Computed values

Crystal & Symmetry & System & Theory & Volume per atom [Å³ per atom] & experimental value \\
\hline
GaVO3(OH)2 & P-1, #2 & - & r²SCAN+rVV10 & 10.6 & - \\
Pd5RhTe4 & P1, #1 & - & r2SCAN & 21.2 & - \\
Li3TaO4 (trilithium tantalate) & I-43m, #217 & - & HSE06 & 9.3 & Li3TaO4 (C2/c): volume = 9.43 Å³/atom (293 K, diffraction) \\
Li2PdGeO4 & Pnnm & - & r2SCAN & 9.5 & - \\
Sb2O5 (antimonic oxide) & C2/c, #15 & no spin & r2SCAN & 11.5 & Sb2O5 (C2/c): volume = 11.37 Å³/atom (diffraction) \\
KSc8Zr12C16S2Cl6 & C2/m & - & r2SCAN & 16.6 & - \\
Sn2NbVB4O6N4 & P312, #149 & - & r2SCAN & 15.2 & - \\
Hf7WO16 & P1, #1 & - & r2SCAN & 11.0 & - \\
CsCe12O24 & R-3, #148 & - & r2SCAN & 14.7 & - \\
Cu16Zn8RuSi7Te16S16 & P2, #3 & - & r²SCANh & 21.9 & - \\
Ni2Si3 & P63/mmc, #194 & - & r2SCAN & 12.8 & - \\
GeMo2O6 & P42/mnm & - & r2SCAN & 10.5 & - \\
CsNaLi6Si8O20 & Pm & - & r²SCAN+rVV10 & 13.3 & - \\
Pd8GeS & P-4, #81 & - & r²SCAN+rVV10 & 14.9 & - \\
CaTbScO4 & P212121, #19 & - & r2SCAN & 13.5 & - \\
LiBa6CaLa6NiW6O36 & P1, #1 & - & r²SCAN+U+rVV10 & 13.5 & - \\